Cd2Zn6S5Se3 (P3m1), neutral Zn interstitial, 48-atom cell | r²SCAN (remark: doubtful: the cells may differ in a second way, such as a distortion that only some of them made, so their differences needn't come from the stated change) | displacement d_max of the most displaced host atom 1.360 Å
TiTa4W5 (P4/mmm) | GAM (remark: doubtful: it includes the strain energy of another functional's geometry) | formation energy per atom 0.00 eV atom⁻¹
(11-20) LiSrP surface (P6_3/mmc), film thickness 4.3 Å | r²SCAN | surface energy per unit area 0.77 J m⁻²
D03 Fe3Al | mBEEF | N(E) within ~0.4 eV of EF 0.826 states/eV per atom | spin polarization near EF -56.44 % | largest local spin magnetic moment μ_spin 2.563 μB; vs lab value: ordered moment = 1.5 μB (for Fe)
Hf2TlC (P6_3/mmc), S incorporated on the C sublattice, x_S = 12.5% | r²SCAN | a-axis length 3.364 Å | lattice parameter c 14.68 Å | avg. dopant–NN distance (6 neighbors) 2.427 Å | relative change in mean atomic volume 1.739 %
Ni3Cu7 (C2/m), (110) surface, 10.2 Å film | r²SCAN | N(E) within ~0.2 eV of EF 0.701 states/eV per atom
Nb5Au (Cmmm) | r2SCAN+SOC | calculated VBM–CBM gap 0.00 eV
SrIn2N2 (P63/mmc) | r²SCAN | a-axis length 3.510 Å | lattice parameter c 16.48 Å
Cd3Zn3S2Se4 (Pm) | r²SCAN | volume 24.5 Å³/atom
Y6RhIn2 (P-62m), neutral antisite Y on the In sublattice, 27-site supercell | GGA-PBEsol | N(E) within ~0.4 eV of EF 1.276 states/eV per atom
(11-20) BaSrF2 surface (R-3m), film thickness 4.4 Å | GGA-PBEsol | calculated VBM–CBM gap 0.00 eV
Pd5Ni2 (I4/mmm), (100) surface, 5.4 Å film | r²SCAN | N(E) within ~0.2 eV of EF 1.076 states/eV per atom | spin polarization near EF -57.66 % | largest local spin magnetic moment μ_spin 1.036 μB
TaTi4C5 (I4/m) | GGA-PBEsol | volume 10.1 Å³/atom
beta-ZrSi, Cd incorporated on the Zr sublattice, x_Cd = 12.5% | r2SCAN+SOC | N(E) within ~0.4 eV of EF 0.376 states/eV per atom
Co4Cu (I4/m), (101) surface, 8.9 Å film | r²SCAN | mean nearest-neighbour distance 2.382 Å | film thickness measured between the outermost atomic centers 8.062 Å | shortest interatomic distance 2.347 Å
Na2LiRhH6 (Fm-3m) | HSE06 | formation energy per atom -0.45 eV atom⁻¹